MgMn6Sn6 (P6/mmm): calculated and measured properties

Lattice constant a. Measurements give 5.517 Å (powder, X-ray diffraction) and 5.52 Å (powder XRD). Calculations give 5.444 Å with PBE, 5.622 Å with r2SCAN and 5.363 Å with PBEsol.

Debye temperature. In the lab it is 313 K (single crystal, calorimetric, T^3 term of the heat capacity). Calculations give 303 K with r2SCAN.

Lattice constant c. Measurements give 9.032 Å (powder, X-ray diffraction), 9.037 Å (single crystal, XRD) and 9.043 Å (powder XRD). Calculations give 8.965 Å with PBE, 9.155 Å with r2SCAN and 8.792 Å with PBEsol.